Calculated properties

DFT-HSE06 gives B2AsN (P-4m2) ((001) in-plane biaxial strain of +1.5%) a calculated lowest direct bandgap of 0.694 eV, an elastic strain energy of 6.049 meV atom⁻¹ and an average in-plane normal stress (+ tensile, − compressive) of 6.674 GPa.
DFT (LDA) predicts that Ga2Ge2O7 (C2/m) has a calculated lowest direct bandgap of 2.577 eV.
RS-DDH predicts that Ca3PtO4 (I4/mmm) has a calculated lowest direct bandgap of 4.438 eV.
B3LYP predicts that Cu2SiS3 (Cmc21) ([100] axis strained uniaxially by +1%) has a calculated lowest direct bandgap of 2.931 eV, an elastic strain energy of 0.520 meV atom⁻¹ and a uniaxial stress σ (positive in tension) of 0.882 GPa. In the lab, unstrained Cu2SiS3 (Cc) shows a band gap of 2.56 eV (powder).
WC predicts that HgMg3Te4 (P-43m) has a calculated lowest direct bandgap of 1.118 eV.
DFT-HSE06 gives PbTe (P63/mmc) (+1.6% strain along [11-20], no Poisson relaxation) a calculated lowest direct bandgap of 0.512 eV, an elastic strain energy of 1.550 meV atom⁻¹ and a uniaxial stress σ (positive in tension) of 0.876 GPa. Experimentally, unstrained PbTe (rocksalt, Fm-3m) has a smallest direct gap of 0.32 eV (300 K).
LAK predicts that CsPN2 (Fd-3m) has a calculated lowest direct bandgap of 3.042 eV.
DFT-HSE06 gives ScBaLiAs2 (I-4m2) (at the lattice parameters of LiBaScP2) a calculated lowest direct bandgap of 1.442 eV.
GW (G₀W₀@r²SCAN) predicts that CuBiO2 (P63/mmc) (at the lattice parameters of YCuO2) has a calculated lowest direct bandgap of 2.174 eV.
DFT-HSE06 predicts that chalcopyrite CdGeAs2 (I-42d) has a calculated lowest direct bandgap of 0.453 eV. Measurements on CdGeAs2 (I-42d) find a band gap of 0.53 eV.
DFT-PBEsol predicts that Zn4As2IBr (I-4) ((100) in-plane biaxial strain of -0.8%) has a calculated lowest direct bandgap of 1.150 eV.
DFT-HSE06 predicts that CsInMo2O8 (P-3m1) (on the lattice of RbInMo2O8) has a calculated lowest direct bandgap of 5.934 eV.
HSE12s predicts that AlSc6N7 (Immm) ((001) in-plane biaxial strain of -0.8%) has a calculated lowest direct bandgap of 1.570 eV, an elastic strain energy of 2.367 meV atom⁻¹ and an average in-plane normal stress (+ tensile, − compressive) of -4.422 GPa.
vdW-DF-cx predicts that orthorhombic perovskite InBiO3 (Pna21) has a calculated lowest direct bandgap of 3.037 eV.
DFT-r2SCAN gives YSF (Pnma) ((001) in-plane biaxial strain of -1%) a calculated lowest direct bandgap of 3.837 eV.
DFT-HSE06 predicts that Bi2Sr2O7 (Imma) ((010) in-plane biaxial strain of +1%, no out-of-plane cell relaxation) has a calculated lowest direct bandgap of 1.782 eV, an elastic strain energy of 2.575 meV atom⁻¹ and an average in-plane normal stress (+ tensile, − compressive) of 2.691 GPa.
DD-r²SCANH predicts that Mg2Cd3Se5 (R-3m) (+3.6% shear strain between [1-100] and [11-20]) has a calculated lowest direct bandgap of 1.784 eV.
DFT-PBEsol gives In2MgSe2Te2 (P1) a calculated lowest direct bandgap of 1.017 eV.
optB88-vdW predicts that BaSiF6 (Fm-3m) has a calculated lowest direct bandgap of 6.976 eV.
DFT-r2SCAN gives Al3ScN4 (Amm2) (P = 5 GPa) a calculated lowest direct bandgap of 3.748 eV.
MS1 predicts that FrGaTe2 (P63/mmc) (remark: doubtful: the gap is so narrow that the bands may be crossed or inverted) has a calculated lowest direct bandgap of 0.294 eV.
DFT-HSE06 predicts that Cu2AgSbSe4 (I-42m) (at the lattice parameters of AgCu2PSe4) has a calculated lowest direct bandgap of 0.427 eV.
DSH gives Zn4HgSeTe4 (Cm) ((001) in-plane biaxial strain of +1.5%, no out-of-plane cell relaxation) a calculated lowest direct bandgap of 1.537 eV.
DFT-HSE06 predicts that WCdCa2O6 (I4/m) (P = 6 GPa) has a calculated lowest direct bandgap of 4.271 eV.
DFT-HSE06 gives Zn4CdSeTe4 (R3m) ((10-10) in-plane biaxial strain of +2.4%) a calculated lowest direct bandgap of 1.032 eV, an elastic strain energy of 8.801 meV atom⁻¹ and an average in-plane normal stress (+ tensile, − compressive) of 1.980 GPa.
GAM gives cubic antiperovskite Li3SeF a calculated lowest direct bandgap of 3.862 eV.
B3PW91 predicts that In2Si2S3O3 (P1) (+2% uniaxial strain along [001], other dimensions held) has a calculated lowest direct bandgap of 3.260 eV.
r²SCANh gives NbTl2FrS4 (I-42m) ([110] axis strained uniaxially by -0.8%) a calculated lowest direct bandgap of 3.417 eV.
DFT-HSE06 gives K3SbS3 (R3m) a calculated lowest direct bandgap of 3.710 eV.
CAM-B3LYP gives 2H-Si ((11-20) in-plane biaxial strain of +2%, no out-of-plane cell relaxation) a calculated lowest direct bandgap of 4.377 eV, an elastic strain energy of 11.95 meV atom⁻¹ and an average in-plane normal stress (+ tensile, − compressive) of 4.794 GPa. Experiment gives unstrained Si (phase not stated) a smallest direct gap of 3.4 eV (4.2 K, at Γ point).
DFT-HSE06 gives HgCd3Te4 (R3m) ([1-100] axis strained uniaxially by +2.25%) a calculated lowest direct bandgap of 0.825 eV, an elastic strain energy of 2.365 meV atom⁻¹ and a uniaxial stress σ (positive in tension) of 0.967 GPa. Measurements on Cd0.75Hg0.25Te (alloy, F-43m) find an optical gap of 1.03 eV (film, electrodeposited, annealed at 300 C, optical absorption).
WC predicts that Ga3BN3P (P3m1) has a calculated lowest direct bandgap of 0.333 eV.